DFT results

- YInScAlN4 [No. 8]: PBE bulk modulus 131 GPa
- ZrTaAlC [No. 164]: PET-OMAD-S (machine-learned potential) bulk modulus 144 GPa
- ordered InSe0.5S0.5 [No. 31]: PET-MAD-S 1.6+D3(BJ) (machine-learned potential) bulk modulus 33 GPa
- B6N3As2P [P31m]: GFN1-xTB (tight binding) bulk modulus 218 GPa
- ordered TiSi0.5Ge0.5 [No. 187]: PET-OMat-S (machine-learned potential) bulk modulus 99 GPa
- ordered Sn0.5Si0.5O2 [No. 47]: PBEsol bulk modulus 228 GPa
- AlInGa2Sb4 [No. 8]: MACE-MPA-0 (machine-learned potential) bulk modulus 47 GPa
- Sn3Ge2Si [No. 156]: GFN1-xTB (tight binding) bulk modulus 68 GPa
- Sr4H7F [No. 215]: PET-MAD-S 1.6 (machine-learned potential) bulk modulus 39 GPa
- HfTiN [Cmmm]: PBEsol bulk modulus 211 GPa
- K2O6BrCl [No. 160]: PBEsol bulk modulus 17 GPa
- β-Ga2O3 [No. 12]: PET-OMAD-S (machine-learned potential) bulk modulus 165 GPa; vs lab value: bulk modulus = 182.6 GPa (single crystal, resonant ultrasound spectroscopy)